Calculated properties

Calculations on Sn2YKO6 [Amm2, No. 38] (pressure: 7.5 GPa) with DFT (LDA) yield an electron effective mass of 0.26 electron masses.
With DFT-PBE, we obtain for CoTe2 [P-3m1, No. 164] a density of states within about 0.2 eV of the Fermi level of 0.539 states/eV per atom and a mean Fermi velocity of 5.358 10⁵ m/s.
In the lab, SnO2 (P42/mnm) shows an electron mass of 0.3 m_e (density-of-states). With r2SCAN+D3(BJ), we obtain for SnO2 [P3121] an electron effective mass of 0.32 electron masses.
Experiment gives Mg0.5Zn0.5O (alloy, P63mc) a band gap of 4.5 eV (film). With DFT-r2SCAN, we obtain for ordered Mg0.5Zn0.5O [Pmn2_1, No. 31] a theoretical smallest direct gap of 2.392 eV.
With PBE+D3(BJ), we obtain for GeS2O6 [P2_1/c, No. 14] (remark: doubtful: it includes the strain energy of another functional's geometry) a formation energy of -1.24 eV per atom.
With DFT-PBE, we obtain for BiTaCs2S6 [Fm-3m, No. 225] a volume of 28.7 Å³ per atom.
Calculations on ZrTi3O8 [C222] (+1.5% uniaxial strain along [010]) with PBEsol+U (remark: doubtful) yield a hole mass (harmonic mean over directions) of 2.884 m_e.
With MACE-MPA-0 (machine-learned potential), we obtain for monoclinic ZrO2 [P2_1/c, No. 14] ((010) in-plane biaxial strain of +0.8%) an energy relative to the unstrained cell of 1.330 meV/atom and a mean in-plane stress, positive in tension of 2.207 GPa.
With DFT-r2SCAN, we obtain for Zn2MgSe3 [Imm2, No. 44] (under uniaxial strain of +1.5% in the [001] direction) a hole mass (harmonic mean over directions) of 0.387 m_e, an energy relative to the unstrained cell of 0.666 meV/atom and a uniaxial stress, positive in tension of 0.672 GPa.
Calculations on a free-standing 2D crystal of MoWSe3Te with DFT-PBEsol yield a lattice constant a of 3.321 Å, a lattice constant b of 5.746 Å, a mean distance to the nearest neighbour of 2.549 Å, a height between the outermost atoms of 3.545 Å, a shortest distance from Mo to its first shell of neighbours of 2.517 Å and a longest distance from Mo to its first shell of neighbours of 2.690 Å.
With PBE+D3, we obtain for a free-standing 2D crystal of H2ZnO2 (in-plane ε_xx = ε_yy = +1%) a theoretical band gap of 2.94 eV.
Calculations on TaSbO5 [Pmc2_1, No. 26] with DFT-r2SCAN yield an electron effective mass of 0.48 electron masses.
In the lab, Co (Im-3m) shows a saturation moment per atom of 1.41 μB (bcc). With DFT-r2SCAN, we obtain for Co [Im-3m] a magnetic moment of 1.94 μB per atom.
Calculations on Ag2KPS4 [I-42m, No. 121] with GLLB-SC yield a hole mass (harmonic mean over directions) of 0.608 m_e.
Calculations on a free-standing 2D crystal of TlI with DFT-PBE yield a theoretical band gap of 2.72 eV.
With SevenNet-0 (machine-learned potential), we obtain for ordered Ga0.375Al0.625N [Pm, No. 6] a formation energy of -1.11 eV per atom.